Calculated properties

When Li2NbBiO6 (R3) is calculated with DFT-PBE, the directionally averaged hole effective mass (harmonic mean) is 2.191 m_0, the Voigt–Reuss–Hill shear modulus is 19.52 GPa, the Hill Young's modulus E_H is 53.06 GPa, the largest normal-mode wavenumber at the simulation cell's Brillouin-zone center is 701.0 cm^-1, the Poisson's ratio (Hill) is 0.359 and the polycrystalline longitudinal sound velocity is 4.003 km s⁻¹.
When the (001) face of Si-I (H-passivated thin film, t = 16.3 Å) is calculated with DFT-PBEsol, the slab thickness between the outermost non-H nuclei is 14.89 Å and the smallest separation between two non-hydrogen atoms is 2.341 Å.
When the neutral Ta vacancy (V(Ta)) in TiTaC2 (P4/mmm) (supercell size: 32 atoms) is calculated with r2SCAN+SOC, the mean density of states in a window of roughly ±0.4 eV centred on E_F is 0.243 states/eV per atom.
We ran HSE06@PBE on the (11-20) surface of Al2BAs3 (P3m1) (3.8 Å film) and found that its calculated energy band gap is 2.26 eV.
We ran MACE-MPA-0 (machine-learned potential) on the (110) face of AgGaO2 (I-42d) (d_slab = 5.4 Å) and found that its specific surface energy is 0.85 J m-2.
We ran HSE06@PBE on the (110) surface of chalcopyrite AgInS2 (I-42d) (8.2 Å film) and found that its calculated energy band gap is 2.21 eV. Experimentally, bulk AgInS2 (chalcopyrite, I-42d) has a band gap of 1.9 eV.
We ran DFT-PBEsol on a (100) film of Ag2NiSn (about 9 Å thick (on the ordered crystal's own axes), with Co for the outermost Ni) and found that its work function is 4.61 eV.
We ran MACE-MPA-0 (machine-learned potential) on SnGeSi2O8 (P-1) and found that its polycrystalline shear wave velocity is 5.158 km s⁻¹ and its Debye temperature from elastic constants is 804.3 K.
We ran DFT (LDA) on a neutral B interstitial (B(i)) in C15 HfZn2 (supercell size: 24 atoms) and found that its mean density of states in a window of roughly ±0.4 eV centred on E_F is 0.754 states/eV per atom.
We ran LAK on the (10-10) face of PbSnS2 (R-3m) (d_slab = 8.3 Å) and found that its calculated smallest valence-to-conduction band gap at the same k-point is 0.798 eV.
We ran WC on SrBaPbF6 (P3m1) and found that its calculated energy band gap is 4.84 eV.
When a neutral Ge interstitial in SiGe (Pmna) (under -3% of biaxial strain in the (001) plane, 32-atom cell) is calculated with DFT-PBEsol, the maximum atomic displacement in the host lattice is 1.481 Å.
We ran HSE06@PBE on Mg2CdZn3O6 (Cm) and found that its calculated width of the largest electronic gap close to E_F is 2.413 eV and its calculated HOMO-LUMO energy gap ΔE_HL is 2.413 eV.
We ran DFT-PBE on the (11-20) face of Sc2InAlN4 (P3m1) (d_slab = 3.5 Å) and found that its specific surface energy is 1.26 J m-2.
We ran DFT-PBEsol on the (11-20) face of Ge2SiC (R3m) (d_slab = 7.1 Å) and found that its mean density of states in a window of roughly ±0.2 eV centred on E_F is 0.233 states/eV per atom.
We ran PBE+D3(BJ) on Ga5AlSb5P (Cm) (remark: doubtful: it includes the strain energy of another functional's geometry) and found that its enthalpy of mixing ΔH_mix from the Cm end members Ga5AlSb6 and Ga5AlP6 is 29.58 meV atom⁻¹.
When the (001) face of orthorhombic PtSi (d_slab = 12.0 Å) is calculated with DFT (LDA), the mean density of states in a window of roughly ±0.2 eV centred on E_F is 0.302 states/eV per atom.
When a sheet of Bi3SbS2TeSe3 (Cm) (2 layers) is calculated with DFT (LDA) (remark: doubtful), the VBM depth below vacuum is 6.10 eV.
When the (110) face of TiTaRuCo (P4mm) (d_slab = 4.4 Å) is calculated with DFT-PBE, the avg. NN distance r_NN is 2.457 Å, the film thickness measured between the outermost atomic centers is 2.176 Å and the minimum atomic pair distance r_min is 2.420 Å.
We ran MACE-MPA-0 (machine-learned potential) on HfTiSiGe (Pm) (remark: without LO-TO splitting) and found that its highest-frequency Γ mode without LO–TO splitting is 341 cm^-1.
When a neutral O vacancy in Y2O2Te (I4/mmm) (25-atom cell, from the pure elements) is calculated with DFT-r2SCAN, the ΔE_f is 6.86 eV.
We ran SevenNet-0 (machine-learned potential) on Zn2SnGeO6 (R3) and found that its bulk modulus K is 146 GPa.
When a sheet of Janus PtSSe (4-layer-thick film) is calculated with PBE+D3(BJ) (remark: doubtful), the work function is 5.61 eV.
We ran DFT-r2SCAN on alpha-LiAlO2 and found that its cell volume per atom is 8.0 Å³ per atom. In the lab, LiAlO2 (P41212) shows a volume of 10.52 Å³/atom (diffraction).